DFT results

Ni2AlO4 (space group Fd-3m)
functional: AM05
density of states within about 0.4 eV of the Fermi level: 0.517 states/eV per atom
spin polarisation near the Fermi level: 76.24 %
largest spin moment on one atom: 1.136 μB

NaLaSn2O6 (space group I-42m), +1% (110) biaxial strain
functional: GGA-PBEsol
energy relative to the unstrained cell: 2.199 meV/atom
mean in-plane stress, positive in tension: 2.951 GPa

K2TiO3 (space group Immm)
functional: GGA-PBEsol
density: 3.605 g/cm³
mean distance to the nearest neighbour: 2.148 Å
lattice constant a: 3.035 Å
lattice constant b: 4.433 Å
lattice constant c: 11.92 Å
mean distance from the K site to its 6 nearest neighbours: 2.654 Å
lab value: K2TiO3 (Cmcm): density = 3.1 g/cm³

RuZr3Ni2Si3 (space group P3m1)
functional: GGA-PBE
remark: doubtful
density of states within about 0.2 eV of the Fermi level: 0.249 states/eV per atom

AgI (space group F-43m), initial symmetry I-4m2
functional: GFN1-xTB (tight binding)
volume: 36.0 Å³ per atom
lab value: volume = 34.31 Å³/atom (diffraction)

Co3Cu4 (space group R-3m)
functional: MEAM (force field)
lowest optical phonon at the zone centre (negative if imaginary): 51.33 cm⁻¹

MnCo2Ge (space group Fm-3m), lattice parameters set to MnCo2Si values
functional: GGA-PBEsol
bulk modulus: 287 GPa

Al4PAs2Sb (space group Pm)
functional: WC
remark: doubtful
electron effective mass: 0.19 electron masses